Computed values

Sc<sub>2</sub>GaN<sub>3</sub>, (10-10)-cut slab, t<sub>film</sub> ≈ 8 Å, surface ∥ parent {211}_cubic by GGA-PBEsol → lattice constant a 3.128 Å, lattice constant b 7.503 Å, mean distance to the nearest neighbour 2.018 Å, height between the outermost atoms 7.044 Å
MoSSe [Cm, No. 8] by PBE0 → calculated widest gap near the Fermi level 1.955 eV, calculated gap between filled and empty levels 1.955 eV [observed: MoSSe (P3m1): optical gap = 1.68 eV (film, 1 layer, photoluminescence)]
In<sub>2</sub>NP [P3m1, No. 156], (11-20) face, d<sub>slab</sub> = 3.9 Å by GGA-PBE → mean distance to the nearest neighbour 2.173 Å, distance between the film's outermost nuclei 3.028 Å, shortest distance between two atoms 2.063 Å
GeSi<sub>2</sub>N<sub>4</sub> [Cc, No. 9], aluminum-on-silicon substitution (site 2 of 2), site fraction 1/8 by LAK → calculated widest gap near the Fermi level 4.005 eV, calculated gap between filled and empty levels 0.000 eV